First-principles data

Calculations on CuAl7 (Fm-3m) (on the lattice of AgAl7) with r2SCAN yield a mean distance to the nearest neighbour of 2.836 Å and a mean distance from the Cu site to its 12 nearest neighbours of 2.836 Å.

Calculations on WMo2STe3Se2 (Cm) (+3% biaxial strain in the (001) plane) with RS-DDH yield a calculated smallest direct gap of 1.395 eV.

Calculations on Pb4CdSe5 (R-3m) with PET-OMAD-S (machine-learned potential) yield a lowest optical phonon at the zone centre (negative if imaginary) of 32.32 cm⁻¹, a mean lattice thermal conductivity at 300 K of 1.005 W/(m K), a lattice thermal conductivity across the c axis at 300 K of 0.963 W/(m K), a lattice thermal conductivity along the c axis at 300 K of 1.088 W/(m K) and a mean lattice thermal conductivity at 300 K with a single isotope of each element of 1.006 W/(m K).

With GW (G0W0 from HSE06), we obtain for GaO (Immm) (at 4 GPa) a calculated band gap of 4.31 eV.

Calculations on Pt5Au (P4/mmm) (under an applied pressure of 10 GPa) with TPSS yield a volume of 15.1 Å³ per atom.

Calculations on Na2HfWO6 (R-3) with TPSSh yield a volume of 12.1 Å³ per atom.

Calculations on GaAl2N3 (I4/mmm) (-2.4% isotropic strain within the (001) plane) with LDA yield a calculated smallest direct gap of 3.650 eV. Experiment gives GaAl2N3 (alloy, P63mc) a band gap of 4.87 eV (film, optical transmittance and reflectance).

With HSE06, we obtain for ordered MgSe0.5Te0.5 (R-3m) (+1% [1-100] uniaxial strain, lateral dimensions fixed) (remark: without LO-TO splitting) a highest zone-center phonon of 305 cm⁻¹.

Calculations on Au2Ag3 (I4/mmm) (under an applied pressure of 3 GPa) with PET-OMat-S (machine-learned potential) (remark: without LO-TO splitting) yield a highest zone-center phonon of 149 cm⁻¹.

With M06-SX, we obtain for Hg2Zn2Se3Te (Cm) (+2.4% biaxial strain in the (001) plane) a calculated smallest direct gap of 0.772 eV.

Calculations on Mg2SnS3O (Cm) with PBEsol yield a transverse speed of sound in a polycrystal of 2.163 km/s and an elastic Debye temperature of 260.9 K.

Calculations on NiPd2Zn (Fm-3m) with HISS yield a density of states within about 0.2 eV of the Fermi level of 0.556 states/eV per atom, a spin polarisation near the Fermi level of -80.38 %, an elastic constant C11 of 123.0 GPa, an elastic constant C12 of 197.5 GPa, an elastic constant C44 of 149.9 GPa and a largest spin moment on one atom of 1.048 μB.

With AM05, we obtain for Bi2O2Se (I4/mmm) (+3% shear deformation between [001] and [110]) an energy relative to the unstrained cell of 0.927 meV/atom and a shear stress of 0.566 GPa.

With SCAN, we obtain for Sr2MgZr3N6 (C2/m) (remark: doubtful: it includes the strain energy of another functional's geometry) an energy of mixing from SrZrN2 and MgZrN2 in the R-3m structure of 74.26 meV/atom.

Calculations on Pd2CuZn (P4mm) with PET-MAD-S 1.6 (machine-learned potential) (remark: doubtful: it relaxed to a cell whose proportions differ from the given one's by over 8%) yield a volume of 13.7 Å³ per atom.

Calculations on LaNi2In2B (P4/mmm) with r2SCAN yield a formation energy of -0.31 eV per atom.